Compound  Space group  Case  Method  Remark  Result  experiment
gadolinium niobate (GdNbO4)  I41/amd  using the GdVO4 cell parameters  SOGGA  -  net magnetization 1.2 μ_B/atom  -
ZrNbAl4  F-43m  +0.5% biaxial strain in the (001) plane  MS0  -  volume 17 Å^3/atom  -
Mg2Si2P2SbAs  P1  -  r²SCAN  -  volume 24 Å^3/atom  -
Pt2CuZn  I4/mmm  -  PBEsol  -  resistivity ρ at 300 K 4 μΩ-cm  -
cotunnite hafnium oxide  -  -1.2% (001) biaxial strain  PET-MAD-S 1.6 (machine-learned potential)  -  volume 10 Å^3/atom  unstrained HfO2 (P21/c): volume = 11.53 Å³/atom (diffraction)
Cs6Te2SeS  P3  -  r²SCAN  -  lowest zone-centre optic mode frequency (negative when imaginary) 39.80 1/cm  -
Na6OTe2  P-3m1  -  PBEsol+D4  -  shear modulus (VRH average) 17.15 GPa; Hill Young's modulus E_H 42.51 GPa; C11 50.61 GPa; C12 15.53 GPa; C13 17.17 GPa  -
TaSi2C3  P3m1  -  HSE06  -  formation energy from the elements 0.0 eV per atom  -
BeZnTe2  R3m  -  DD-PBE0  -  computed E_g 2.5 eV  -
CdZnGe2SbP3  P1  at 8 GPa  PBEsol  -  computed min. direct gap 0.680 eV  -
Hg3ZnSTe3  R3m  -  Stillinger-Weber (force field)  -  lowest zone-centre optic mode frequency (negative when imaginary) 52.93 1/cm  -
BaMg3O4  Cmmm  -  HSE06  -  computed E_g 3.6 eV  -
TaW3Mo4  Pmm2  -  HSE06  -  volume 16 Å^3/atom  -
IrOI2  Immm  -  r2SCAN+D3(BJ)  -  crystal density 7.807 g/cm3; average nearest-neighbor distance ⟨d_NN⟩ 2.304 Å; unit-cell parameter a 3.795 Å; b lattice parameter 3.999 Å; cell parameter along the c axis 12.95 Å; ⟨d⟩ from the Ir site to its 2 NNs 1.897 Å  -
GaAlSb2  P-4m2  -  LDA  -  formation energy from the elements -0.1 eV per atom  -
cadmium selenide (CdSe)  P3121  -  HSE06  doubtful  volume 26 Å^3/atom  CdSe (P63mc): volume = 28.05 Å³/atom (diffraction)
FeCo3Al2  P4/mmm  -  r2SCAN+rVV10  -  volume 11 Å^3/atom  -
Zr2SnS3Se3  P3m1  -  HLE17  -  hole eff. mass (directional harmonic avg.) 0.342 m_e  -
Hg3PtSn8  Pm-3m  on the lattice of Zn3PtSn8  SevenNet-l3i5 (machine-learned potential)  without LO-TO splitting  highest phonon wavenumber at q = 0 (without LO–TO splitting) 160 1/cm  -
Sr2Ni3AuZn4  Amm2  -  PBEsol  doubtful  ΔE_mix vs. I4/mmm SrAu2Zn2 and I4/mmm SrNi2Zn2 -2.369 meV atom⁻¹  -
Al5P3Se3  Pmm2  -  rSCAN  doubtful: it includes the strain energy of another functional's geometry  formation energy from the elements -0.9 eV per atom  -
Mn2RhB2  Cmmm  -  LDA  doubtful: it includes the strain energy of another functional's geometry  formation energy from the elements -0.2 eV per atom  -
CdZnTe2  Cm  -  PET-OMat-S (machine-learned potential)  -  volume 33 Å^3/atom  -
hexagonal InFeO3  -  -  PBEsol  not the ground state  net magnetization 0.5 μ_B/atom  -
InAl2N3  I-4m2  at 10 GPa  r²SCAN  -  lowest zone-centre optic mode frequency (negative when imaginary) 159.5 1/cm; average lattice thermal conductivity at 300 K 116.9 W/(m K); basal-plane (⊥ c) lattice thermal conductivity at T = 300 K 145.6 W/(m K); average lattice thermal conductivity of the isotopically pure crystal at 300 K 117.9 W/(m K)  -
Ga4AlN4As  Imm2  -  r²SCAN  -  crystal density 5.584 g/cm3; average nearest-neighbor distance ⟨d_NN⟩ 2.003 Å; unit-cell parameter a 3.340 Å; b lattice parameter 3.341 Å; cell parameter along the c axis 23.28 Å; ⟨d⟩ from the N site to its 4 NNs 1.972 Å  -
K2SrSnS4  I-42m  -  r²SCAN  -  lowest zone-centre optic mode frequency (negative when imaginary) 66.17 1/cm; relative permittivity ε_r (electronic contribution, averaged over directions) 4.199; static refractive index n(0) averaged over directions 2.049; linear birefringence (e-ray index minus o-ray index) 0.074  -
Hg4SSe2Te  Cmmm  using the Eu4SSe2Te cell parameters  PBEsol  -  lowest zone-centre optic mode frequency (negative when imaginary) -122.6 1/cm  -
Ag3Zn5  Cmmm  -  PBEsol  -  lowest zone-centre optic mode frequency (negative when imaginary) 47.51 1/cm; λ_e-ph 0.397; electron mean free path at 300 K 16.36 nm  -
MoNi2Ga  P4/mmm  using the MoNi2Al cell parameters  PBEsol  -  c-axis resistivity scaling figure of merit (ρ_0λ) 9.572 10⁻¹⁶ Ω m²  -
ZnBeSe2  I-42d  +1.5% [110]/[001] shear strain  r²SCAN  without LO-TO splitting  highest phonon wavenumber at q = 0 (without LO–TO splitting) 513 1/cm  -
PdPtSn2S8  P-1  +3.6% biaxial strain in the (100) plane, other dimensions held  rVV10  -  lowest zone-centre optic mode frequency (negative when imaginary) 68.14 1/cm  -